First-principles data

At the r2SCAN+U+rVV10 level, C4H8MnN2O6 (C2/c, No. 15) shows a single-crystal elastic constant C44 of 17.0 GPa, a single-crystal elastic constant C55 of 14.2 GPa, a single-crystal elastic constant C66 of 3.3 GPa, a single-crystal elastic constant C15 of 8.8 GPa, a single-crystal elastic constant C25 of -0.3 GPa and a single-crystal elastic constant C35 of 10.2 GPa.
According to r2SCAN+rVV10, C9H15N3O (P-1) has a single-crystal elastic constant C45 of -0.4 GPa, a single-crystal elastic constant C46 of -3.0 GPa and a single-crystal elastic constant C56 of 0.5 GPa.
According to r2SCAN meta-GGA, InS (Pnnm) has a single-crystal elastic constant C44 of 18.2 GPa, a single-crystal elastic constant C55 of 19.3 GPa and a single-crystal elastic constant C66 of 30.1 GPa.
At the r2SCAN meta-GGA level, MgV2Ir3 (P4/mmm, No. 123) shows a single-crystal elastic constant C11 of 438 GPa, a single-crystal elastic constant C12 of 83.1 GPa, a single-crystal elastic constant C13 of 155 GPa, a single-crystal elastic constant C33 of 283 GPa, a single-crystal elastic constant C44 of 132 GPa and a single-crystal elastic constant C66 of 87.2 GPa.
At the r2SCAN meta-GGA level, Ag3Zn2In (Pmmn, No. 59) shows a single-crystal elastic constant C11 of 146 GPa, a single-crystal elastic constant C12 of 69.3 GPa, a single-crystal elastic constant C13 of 72.9 GPa, a single-crystal elastic constant C22 of 104 GPa, a single-crystal elastic constant C23 of 74.8 GPa and a single-crystal elastic constant C33 of 113 GPa.
According to r2SCAN meta-GGA, NbV6W (Amm2, No. 38) has a single-crystal elastic constant C11 of 245 GPa, a single-crystal elastic constant C12 of 122 GPa, a single-crystal elastic constant C13 of 163 GPa, a single-crystal elastic constant C22 of 273 GPa, a single-crystal elastic constant C23 of 117 GPa and a single-crystal elastic constant C33 of 259 GPa.
According to r2SCAN meta-GGA, YNi5Zn7 (Imm2) has a single-crystal elastic constant C44 of 30.3 GPa, a single-crystal elastic constant C55 of 40.6 GPa and a single-crystal elastic constant C66 of 56.9 GPa.
According to r2SCAN meta-GGA, La3NS3 (Pnma, No. 62) has a single-crystal elastic constant C11 of 62.1 GPa, a single-crystal elastic constant C12 of 52.6 GPa, a single-crystal elastic constant C13 of 25.1 GPa, a single-crystal elastic constant C22 of 131 GPa, a single-crystal elastic constant C23 of 46.8 GPa and a single-crystal elastic constant C33 of 93.8 GPa.
According to r2SCAN meta-GGA, BaMgPdZn2 (Imm2, No. 44) has a single-crystal elastic constant C11 of 63.2 GPa, a single-crystal elastic constant C12 of 33.9 GPa, a single-crystal elastic constant C13 of 41.7 GPa, a single-crystal elastic constant C22 of 67.7 GPa, a single-crystal elastic constant C23 of 42.4 GPa and a single-crystal elastic constant C33 of 66.5 GPa.
At the r2SCAN meta-GGA level, NiP4 (C2/m) shows a single-crystal elastic constant C11 of 249 GPa, a single-crystal elastic constant C12 of 87.0 GPa, a single-crystal elastic constant C13 of 53.7 GPa, a single-crystal elastic constant C22 of 131 GPa, a single-crystal elastic constant C23 of 88.8 GPa and a single-crystal elastic constant C33 of 172 GPa.
At the r2SCAN+rVV10 level, Cs3NbTe2S2 (Fmm2, No. 42) shows a single-crystal elastic constant C44 of 1.0 GPa, a single-crystal elastic constant C55 of 8.6 GPa and a single-crystal elastic constant C66 of 11.6 GPa.
According to r2SCAN meta-GGA, ScMn2BC (Cmcm, No. 63) has a single-crystal elastic constant C44 of 99.7 GPa, a single-crystal elastic constant C55 of 155 GPa and a single-crystal elastic constant C66 of 98.5 GPa.
According to r2SCAN+rVV10, YVSe4 (P-1, No. 2) has a single-crystal elastic constant C45 of 1.7 GPa, a single-crystal elastic constant C46 of -1.7 GPa and a single-crystal elastic constant C56 of 0.8 GPa.
Measurements on AgZn (Pm-3m) find a C11 of 101.9 GPa (ultrasonic pulse-echo data of Matsuo 1980) and a C44 of 54.8 GPa (ultrasonic pulse-echo data of Matsuo 1980). At the r2SCAN meta-GGA level, beta′-AgZn shows a single-crystal elastic constant C11 of 116 GPa, a single-crystal elastic constant C12 of 105 GPa and a single-crystal elastic constant C44 of 62.4 GPa.
According to r2SCAN+rVV10, BaAuSbSe3 (P2_1/m, No. 11) has a single-crystal elastic constant C44 of 20.7 GPa, a single-crystal elastic constant C55 of 14.6 GPa, a single-crystal elastic constant C66 of 40.2 GPa, a single-crystal elastic constant C15 of -7.5 GPa, a single-crystal elastic constant C25 of 0.0 GPa and a single-crystal elastic constant C35 of -0.8 GPa.
At the r2SCAN meta-GGA level, ScMg5Rh6 (Cmmm, No. 65) shows a single-crystal elastic constant C44 of 73.8 GPa, a single-crystal elastic constant C55 of 73.7 GPa and a single-crystal elastic constant C66 of 55.7 GPa.
According to r2SCAN meta-GGA, FePdAs (P21/m) has a single-crystal elastic constant C46 of -2.1 GPa.
At the r2SCAN meta-GGA level, imiterite Ag2HgS2 shows a single-crystal elastic constant C46 of 3.0 GPa.
At the r2SCAN meta-GGA level, PdAuF6 (P-1) shows a single-crystal elastic constant C11 of 39.7 GPa, a single-crystal elastic constant C12 of 23.3 GPa, a single-crystal elastic constant C13 of 32.0 GPa, a single-crystal elastic constant C22 of 57.7 GPa, a single-crystal elastic constant C23 of 33.6 GPa and a single-crystal elastic constant C33 of 71.9 GPa.
At the r2SCAN meta-GGA level, Nb5C2 (C2/c, No. 15) shows a single-crystal elastic constant C46 of -25.9 GPa.
At the r2SCAN+U level, Ni2CoSbO6 (P1, No. 1) shows a single-crystal elastic constant C45 of -2.9 GPa, a single-crystal elastic constant C46 of 7.5 GPa and a single-crystal elastic constant C56 of 0.7 GPa.
According to r2SCAN meta-GGA, Ba2Sn3Ge2 (C2/m) has a single-crystal elastic constant C44 of 24.8 GPa, a single-crystal elastic constant C55 of 10.7 GPa, a single-crystal elastic constant C66 of 29.6 GPa, a single-crystal elastic constant C15 of 0.2 GPa, a single-crystal elastic constant C25 of 4.5 GPa and a single-crystal elastic constant C35 of 0.4 GPa.
According to r2SCAN+U, Ba2Zn2Ga2Cr7Sn2O22 (P-3m1) has a single-crystal elastic constant C11 of 312 GPa, a single-crystal elastic constant C12 of 121 GPa, a single-crystal elastic constant C13 of 84.2 GPa, a single-crystal elastic constant C33 of 200 GPa, a single-crystal elastic constant C44 of 55.8 GPa and a single-crystal elastic constant C14 of -2.8 GPa.
According to r2SCAN meta-GGA, ScNi3Ga2 (P6/mmm, No. 191) has a single-crystal elastic constant C11 of 253 GPa, a single-crystal elastic constant C12 of 76.0 GPa, a single-crystal elastic constant C13 of 97.8 GPa, a single-crystal elastic constant C33 of 315 GPa and a single-crystal elastic constant C44 of 82.2 GPa.
According to r2SCAN meta-GGA, RhPdB (Fdd2, No. 43) has a single-crystal elastic constant C44 of 27.4 GPa, a single-crystal elastic constant C55 of 130 GPa and a single-crystal elastic constant C66 of 55.7 GPa.
According to r2SCAN meta-GGA, Sc2IrAl8 (P4/mmm, No. 123) has a single-crystal elastic constant C11 of 213 GPa, a single-crystal elastic constant C12 of 40.8 GPa, a single-crystal elastic constant C13 of 60.2 GPa, a single-crystal elastic constant C33 of 196 GPa, a single-crystal elastic constant C44 of 80.7 GPa and a single-crystal elastic constant C66 of 58.2 GPa.
At the r2SCAN meta-GGA level, CaZn3Al2 (Cmcm, No. 63) shows a single-crystal elastic constant C11 of 105 GPa, a single-crystal elastic constant C12 of 46.8 GPa, a single-crystal elastic constant C13 of 45.2 GPa, a single-crystal elastic constant C22 of 94.6 GPa, a single-crystal elastic constant C23 of 48.7 GPa and a single-crystal elastic constant C33 of 106 GPa.
According to r2SCAN+U, Sr2MnMoO6 (P2_1/c, No. 14) has a single-crystal elastic constant C44 of 76.2 GPa, a single-crystal elastic constant C55 of 73.4 GPa, a single-crystal elastic constant C66 of 54.0 GPa, a single-crystal elastic constant C15 of -2.5 GPa, a single-crystal elastic constant C25 of 2.0 GPa and a single-crystal elastic constant C35 of -2.2 GPa.
At the r2SCAN meta-GGA level, Y8CuAg2 (C2/m) shows a single-crystal elastic constant C11 of 78.7 GPa, a single-crystal elastic constant C12 of 33.7 GPa, a single-crystal elastic constant C13 of 40.3 GPa, a single-crystal elastic constant C22 of 88.7 GPa, a single-crystal elastic constant C23 of 35.8 GPa and a single-crystal elastic constant C33 of 79.4 GPa.
According to r2SCAN meta-GGA, RhSi2 (Cmce, No. 64) has a single-crystal elastic constant C11 of 291 GPa, a single-crystal elastic constant C12 of 139 GPa, a single-crystal elastic constant C13 of 139 GPa, a single-crystal elastic constant C22 of 280 GPa, a single-crystal elastic constant C23 of 145 GPa and a single-crystal elastic constant C33 of 278 GPa.
At the r2SCAN meta-GGA level, LaCu2Ga3 (P6/mmm, No. 191) shows a single-crystal elastic constant C11 of 151 GPa, a single-crystal elastic constant C12 of 66.8 GPa, a single-crystal elastic constant C13 of 63.8 GPa, a single-crystal elastic constant C33 of 182 GPa and a single-crystal elastic constant C44 of 65.1 GPa.
At the r2SCAN meta-GGA level, Ca2NiGa3 (P6_3/mmc, No. 194) shows a single-crystal elastic constant C11 of 117 GPa, a single-crystal elastic constant C12 of 33.4 GPa, a single-crystal elastic constant C13 of 38.9 GPa, a single-crystal elastic constant C33 of 158 GPa and a single-crystal elastic constant C44 of 47.4 GPa.